Computed values

HfSr6O8 (space group Fm-3m, #225) | HSE06 | cell volume per atom 17.3 Å³ per atom
Mg5Ca3Si8O24 (space group P1, #1), (103) facet | r2SCAN | E_surf 1.29 J/m2
Mg4Se3S (space group R3m) | Boltzmann equation in r2SCAN | fraction of the phonon thermal conductivity carried by interband tunneling at 300 K (r2SCAN BTE) 0.97 % | max/min LTC anisotropy at 300 K (DFT-r2SCAN + BTE) 1.47 | 300 K lattice thermal conductivity (LTC) in the lowest-κ direction from r2SCAN Boltzmann transport calculations 12.90 W m⁻¹ K⁻¹ | mean relative phonon linewidth at 300 K (r2SCAN) 0.7 % | r2SCAN BTE lattice thermal conductivity at 300 K, averaged over x, y and z 16.95 W m⁻¹ K⁻¹
InAgBa2O4 (space group P4/mmm, #123) | AMSET without the carriers' screening of phonons (r2SCAN's bands fitted to HSE06's, with spin-orbit coupling) | fraction of hole scattering due to polar phonons in the pure crystal at 600 K 97 % | p-type power factor anisotropy at 600 K (AMSET, best-axis peak over worst-axis value at the same doping) 105.5 | AMSET best-axis power factor S²σ at optimal hole doping at 600 K 3.3 μW/(cm K²) | p-type conductivity at p = 10¹⁹ cm⁻³ and 600 K (AMSET) 8 S/cm | hole mobility at p = 10¹⁹ cm⁻³ and 600 K (AMSET) 5 cm2/V·s
SnNi4As3 (space group Imm2, #44), (101) facet, no spin | r2SCAN | E_surf 0.98 J/m2
Ti3LiO6 (space group C2/m, #12) | r2SCAN | density ρ 3.92 g/cc | E_compound − E_competing phases 12 meV/atom | cohesive energy 6.42 eV per atom | density of states at the Fermi level 0.22 per eV per atom
Ti7Ga2O6 (space group C2/m, #12) | r2SCAN | density ρ 5.34 g/cc | E_compound − E_competing phases -12 meV/atom | cohesive energy 6.05 eV per atom | density of states at the Fermi level 0.33 per eV per atom
Zn3Al2 (space group R-3m), (01-15) surface | r2SCAN | E_surf 0.69 J/m2
aragonite-type praseodymium borate | r2SCAN (remark: 4f levels left out) | calculated band-gap energy 5.20 eV
Pt8Ho2B (space group Amm2, #38), (140) facet | r2SCAN | E_vac − EF 4.63 eV
corundum-type In2O3 (space group R-3c) | r2SCAN | clamped-ion permittivity ε∞ computed with the r2SCAN functional 4.47 [experimental value: In2O3 (Ia-3): electronic permittivity = 4.08 (single crystal)]
VGaF6 (space group R-3, #148) | HSE06 | calculated minimum direct band gap 3.77 eV | calculated SOC-corrected band gap 3.73 eV
WNa4O5 (space group P-1, #2) | r2SCAN | clamped-ion permittivity ε∞ computed with the r2SCAN functional 3.21
orthorhombic strontium hydride | optB86b-vdW | cell volume per atom 14.6 Å³ per atom [experimental value: volume = 14.93 Å³/atom (293 K, diffraction)]
NiTiP2 (space group P6_3/mmc, #194) | r2SCAN | compression modulus 163 GPa
Nd3MnBi5 (space group P63/mcm) | PBEsol | formation energy -0.56 eV per atom